- NbV (No. 65), +2.25% shear deformation between [100] and [001]: GGA-PBE density of states within about 0.2 eV of the Fermi level 1.595 states/eV per atom, mean Fermi velocity 4.002 10⁵ m/s, energy relative to the unstrained cell 0.002 meV/atom, shear stress 0.114 GPa
- ordered AlAs0.5Sb0.5 (No. 156): PBE+D4 elastic constant C13 28.90 GPa, elastic constant C33 131.1 GPa, elastic constant C44 26.98 GPa, Poisson's ratio (Hill average) 0.266, Vickers hardness (empirical estimate) 5.085 GPa, longitudinal speed of sound in a polycrystal 5.136 km/s
- ordered Sn0.25Ge0.75O2 (No. 12): optB86b-vdW+U calculated smallest direct gap 0.951 eV
- TaMoN2 (No. 174), uniaxial strain ε = +1% along [11-20]: PET-OMat-S (machine-learned potential) energy relative to the unstrained cell 1.169 meV/atom, uniaxial stress, positive in tension 3.113 GPa
- zinc metasilicate (No. 62): GGA-PBEsol bulk modulus 264 GPa; vs lab value: ZnSiO3 (ilmenite): bulk modulus = 216 GPa (K' assumed 4, static compression XRD)
- ordered W0.5Mo0.5SSe (No. 156), +0.75% (0001) biaxial strain: optB86b-vdW mean electron mass 0.57 m_e
- ordered MgSn0.5Si0.5O3 (No. 146), uniaxial strain ε = +2.4% along [0001]: PBE+D3(BJ) calculated band gap 3.54 eV
- Y4TiMn3O14 (No. 166): PBE+U lattice constant a 7.102 Å, lattice constant c 17.46 Å
- WGeSi (Cmcm), +1% biaxial strain in the (010) plane: r²SCAN lattice constant a 4.673 Å, lattice constant b 7.957 Å, lattice constant c 4.670 Å, density 10.88 g/cm³, mean distance to the nearest neighbour 2.618 Å, shortest distance from W to its first shell of neighbours 2.645 Å
- t-zirconium oxide: LAK mean electron mass 0.86 m_e
- CrGaS2Cl2 (No. 25): DFT-LDA net moment 0.50 μB/atom
- Pt2In3Ga (P-4m2), +2% uniaxial strain along [100]: GGA-PBE density of states within about 0.2 eV of the Fermi level 0.413 states/eV per atom, energy relative to the unstrained cell 1.437 meV/atom, uniaxial stress, positive in tension 1.145 GPa
- BaMgAsF (No. 129): SevenNet-l3i5+D3(BJ) (machine-learned potential) energy of formation -2.10 eV/atom
- W2MoO9 (No. 123): GGA-PBEsol density of states within about 0.4 eV of the Fermi level 0.132 states/eV per atom
- Ba2TiPbO6 (No. 38), +3% (001) biaxial strain: TPSS mean electron mass 0.47 m_e
- rutile hafnium dioxide (No. 136): revTPSS (remark: doubtful: it includes the strain energy of another functional's geometry) energy of formation -3.51 eV/atom; vs lab value: HfO2 (phase not stated): formation enthalpy = -1118 kJ/mol, or -3.8609 eV/atom
- VNb3S4Se4 (No. 164), -2% (0001) biaxial strain: PBE+D3(BJ) volume 18.4 Å³/atom
- KLaHf2O6 (No. 38): revPBE hole mass (harmonic mean over directions) 1.448 m_e
- magnesia (No. 136), uniaxial strain ε = -1% along [001]: GW (G0W0 from PBEsol) calculated band gap 5.68 eV; vs lab value: unstrained MgO (phase not stated): band gap = 7.8 eV (bulk value, approximate)
- Bi3Se4 (R-3m), +1.6% uniaxial strain along [11-20], other dimensions held: revPBE+D3(BJ) density of states within about 0.2 eV of the Fermi level 0.378 states/eV per atom
- ScN (P63/mmc), started as P-3m1: GGA-PBEsol energy of formation -1.85 eV/atom; vs lab value: ScN (Fm-3m): formation enthalpy = -285 kJ/mol (298 K)
- γ′-NbCo3, -2% (001) biaxial strain: GGA-PBEsol density of states within about 0.2 eV of the Fermi level 0.936 states/eV per atom, mean Fermi velocity 2.742 10⁵ m/s, energy relative to the unstrained cell 12.46 meV/atom, mean in-plane stress, positive in tension -8.963 GPa
- ZrSiO (No. 129): MACE-MPA-0 (machine-learned potential) volume 13.3 Å³/atom
- BaAl2HfO6 (P4/mmm): GGA-PBE bulk modulus 185 GPa
- hafnium oxydifluoride (No. 123), at 3 gigapascals: GGA-PBE volume 16.9 Å³/atom
- ordered CsPbCl1.5I1.5 (No. 25), at 0.5 gigapascals: GGA-PBE volume 43.8 Å³/atom
- Au3La (No. 123): PET-OMAD-S (machine-learned potential) energy of formation -0.40 eV/atom
- RbGaTe2 (No. 194): GGA-PBEsol shear modulus (Hill average) 10.76 GPa, Young's modulus (Hill average) 29.02 GPa, elastic constant C11 44.69 GPa, elastic constant C12 31.90 GPa, elastic constant C13 17.71 GPa, elastic constant C33 62.83 GPa
- rhombohedral BiFeO3 (R3c), at 5 GPa: GGA-PBE change in volume -4.561 %
- monoclinic silver orthovanadate, +3% equibiaxial strain in (001), other strain components zero: r²SCAN hole mass (harmonic mean over directions) 1.290 m_e, energy relative to the unstrained cell 8.389 meV/atom, mean in-plane stress, positive in tension 2.924 GPa
- cubic calcium titanium oxide (No. 221): optB88-vdW bulk modulus 183 GPa; vs lab value: CaTiO3 (Pnma): bulk modulus = 171 GPa (high-pressure diffraction)
- PtRu6CuAl8 (Pmmm): DFT-LDA energy of formation -0.69 eV/atom